First-principles data

According to HSEsol, γ-SeO2 (Pmc21) (-2% biaxial strain in the (001) plane) has a calculated VBM–CBM gap of 5.14 eV.

According to PBEsol, Hg2Zn3S5 (R3m) (-1% uniaxial strain along [1-100]) has a cell volume per atom of 21.5 Å^3/atom.

According to PBEsol, TiMnCo6 (P4/mmm) (+1.5% biaxial strain in the (001) plane, other dimensions held) (remark: doubtful) has a net spin moment of 0.29 μB per atom.

According to rev-vdW-DF2, monoclinic HfPtSSe3 (Cm, no. 8) has an onset energy of strong light absorption (abs. coeff. 10/μm) of 1.119 eV, a reflectivity R(λ = 589 nm) of 40.79 %, an index of refraction at 589 nm of 3.472, an imaginary part of the refractive index at 589 nm of 1.859, an index of refraction at 193 nm of 1.682 and an imaginary part of the refractive index at 193 nm of 1.992.

At the rVV10 level, tetragonal HfAu2 (I4/mmm, no. 139) shows a density of states N(E) averaged over approximately EF ± 0.2 eV of 0.509 states/eV per atom and an average Fermi velocity of 2.935 10⁵ m/s.

According to HSE06+D3(BJ), triclinic C28H12F4N4O2S2 (P-1, no. 2) (P = 3 GPa) has a calculated minimum direct band gap of 0.802 eV.

According to r2SCAN, C10H8Br2Cl2P2Pt (P-1) has an electron band mass of 1.10 mₑ.

At the PBEsol+DMFT level, Sc2CrNi9 (P4/mmm) (+1.5% uniaxial strain along [001], other dimensions held) shows a largest lasting magnetic moment of any d shell in the paramagnetic regime of 1.761 Bohr magnetons, a largest instantaneous d-shell moment m_inst of 2.668 Bohr magnetons and a quasiparticle mass enhancement of 2.427.

At the r2SCAN+SOC level, orthorhombic Pd5Bi (Cmme, no. 67) (+2.25% axial strain along [100] at fixed cross-section) shows a density of states N(E) averaged over approximately EF ± 0.4 eV of 0.730 states/eV per atom.

At the r2SCAN level, monoclinic Ba2Mn2Rh2As3P (C2, no. 5) (P = 4.5 GPa) shows a density of states N(E) averaged over approximately EF ± 0.2 eV of 0.519 states/eV per atom.

At the LDA level, trigonal BaPbAu2As2 (P-3m1, no. 164) (biaxially strained by +0.8% in the (11-20) plane) shows a density of states N(E) averaged over approximately EF ± 0.2 eV of 0.173 states/eV per atom.

According to HSE06, monoclinic CuZnInSe3 (Cm, no. 8) has a calculated VBM–CBM gap of 0.99 eV.

At the optB88-vdW level, Sn4GeTe5 (R-3m) (remark: doubtful: it includes the strain energy of another functional's geometry) shows an E_f of -0.28 eV/atom.

According to PBEsol, rhombohedral SnSi8C (R3m, no. 160) (uniaxial [11-20] strain of -1.6%) has a density of states N(E) averaged over approximately EF ± 0.2 eV of 0.120 states/eV per atom, an elastic strain energy of 1.900 meV atom⁻¹ and a uniaxial stress σ (positive in tension) of -1.974 GPa.

According to revTPSS, monoclinic BaP3 (P21/c, no. 14) has an E_f of -0.76 eV/atom.

At the CHGNet 0.3.0 (machine-learned potential) level, orthorhombic titanium monoboride (Pnma, no. 62) (+2.4% biaxial (010) strain at constant perpendicular cell length) shows an elastic strain energy of 13.78 meV atom⁻¹ and a mean biaxial stress (tension positive) of 8.075 GPa.

At the MN15-L level, Nb4CoPtAl6 (P-3m1) (-2.4% biaxial strain in the (0001) plane) shows a density of states N(E) averaged over approximately EF ± 0.4 eV of 0.561 states/eV per atom.

According to r2SCAN, tetragonal Ni8Zn (I4/mmm, no. 139) (uniaxial [110] strain of -1%) has a net spin moment of 0.51 μB per atom.

At the LDA level, orthorhombic Mg2LaNi (Cmcm, no. 63) shows a density of states N(E) averaged over approximately EF ± 0.2 eV of 0.623 states/eV per atom.

At the r2SCAN level, monoclinic La4NiPt3Sn2 (Cm, no. 8) (biaxially strained by +2% in the (010) plane) shows a unit-cell edge length a of 8.795 Å, a lattice constant b of 7.538 Å, a unit-cell parameter c of 7.865 Å, a density of 9.531 g/cm3, an average nearest-neighbor distance of 2.857 Å and a smallest first-neighbour distance of tin of 2.733 Å.

At the PBEsol level, trigonal ordered Cs1.5Na1.5Bi (P3m1, no. 156) shows an E_f of -0.37 eV/atom.

At the HSE06 level, hexagonal YTeF (P63/mmc, no. 194) (+3.6% axial strain along [11-20] at fixed cross-section) shows a calculated VBM–CBM gap of 1.27 eV.

According to MS2, Xe (Fm-3m) has a calculated VBM–CBM gap of 6.99 eV. Experimentally, Xe (solid, Fm-3m) has a band gap of 9.33 eV.

At the HISS level, cubic NbCu7 (Fm-3m, no. 225) (remark: doubtful) shows a minimum optical phonon frequency ω_min at the Γ point (imaginary modes negative) of 73.41 1/cm.

At the PBEsol level, orthorhombic Ni2Co3Ru5 (Amm2, no. 38) (Amm2 ordered phase, 50% dissimilar pairs) shows a density of 11.21 g/cm3, an average nearest-neighbor distance of 2.510 Å, a unit-cell edge length a of 3.646 Å, a lattice constant b of 3.646 Å and a unit-cell parameter c of 17.82 Å.

According to GLLB-SC, SnGe3Se3Te (Pm) has a calculated minimum direct band gap of 1.105 eV.

At the r2SCAN level, trigonal B4NP2As (P3m1, no. 156) (P = 7.5 GPa) shows a cell volume per atom of 10.4 Å^3/atom.

According to PBEsol, orthorhombic Ca2In (Cmcm, no. 63) (P = 3 GPa) has a cell volume per atom of 28.2 Å^3/atom. As measured, Ca2In (Pnma) at ambient pressure has a volume of 32.53 Å³/atom (diffraction).

According to r2SCAN, orthorhombic Ni3B2 (Imma, no. 74) has a cell volume per atom of 9.3 Å^3/atom.

At the HSE06 level, monoclinic Mg2SiGeP2As2 (C2, no. 5) (C2 ordered phase, 50% dissimilar pairs) shows an E − E(C2 order, 67% unlike pairs) of 0.867 meV atom⁻¹.

According to MACE-MPA-0 (machine-learned potential), cubic TiFe4Ir (F-43m, no. 216) (uniaxial [001] strain of +2.4%) has an elastic strain energy of 4.531 meV atom⁻¹ and a uniaxial stress σ (positive in tension) of 4.740 GPa.

According to PBEsol, tetragonal HfZrIr2Co2In2 (P-4m2, no. 115) has a minimum optical phonon frequency ω_min at the Γ point (imaginary modes negative) of 79.70 1/cm.